Crystal; Symmetry; System; lab value; Method; Remark; Result
Ti3InN; C2/m; -; -; DFT-PBEsol; -; ΔEf -0.95 eV per atom
intermetallic Zr3Fe2Cu; -; film, in (110) orientation,, roughly 9 Å in thickness, outermost Cu sites occupied by Au; -; DFT-HSE06; -; electron work function 4.18 eV
Ta4InSe4S4; F-43m; (0 0 1) surface, 15.6 Å thick; -; DFT-PBEsol; -; N(E) within ~0.2 eV of EF 0.369 states/eV per atom
strontium ruthenium gallium nitride Sr2RuGaN; P4/mmm; V_N⁰ center, 30-atom cell, chemical potentials of the pure elements; -; DFT-PBEsol; -; formation energy E_f 3.60 eV
Ir2BiSbSe2; P21; -; -; PET-MAD-S 1.6 (machine-learned potential); -; volume per atom 20.8 Å^3/atom
SrIn2Bi; Pmmn; (100) surface, 7.3 Å film; -; DFT-PBEsol; doubtful; N(E) within ~0.2 eV of EF 0.244 states/eV per atom
iron niobium sulfide FeNb2S6; Cm; -; -; r²SCAN+D3(BJ); -; B0 52 GPa
niobium tungsten molybdenum sulfide NbWMoS6; P3m1; Se_S center (site 1 of 6), 1 out of 24; -; mBEEF; -; N(E) within ~0.4 eV of EF 0.249 states/eV per atom
wurtzite LiBr; P63mc; -; LiBr (Fm-3m): volume = 20.81 Å³/atom (diffraction); PET-OMAD-S (machine-learned potential); -; volume per atom 24.5 Å^3/atom
barium tantalum selenide BaTaSe3; P63/mmc; Sr_Ba center, 1 out of 6; -; BEEF-vdW; doubtful: it includes the strain energy of another functional's geometry; substitutional energy 0.47 eV
intermetallic NbRu3Ni2Al4; Amm2; (0 1 0) surface, 6.3 Å thick; -; DFT-PBEsol; -; N(E) within ~0.2 eV of EF 0.670 states/eV per atom
gold tin antimonide AuSn5Sb4; I4/mmm; (1 0 0) surface, 6.4 Å thick; -; optB88-vdW; doubtful: it includes the strain energy of another functional's geometry; γ_surf 0.49 J/m²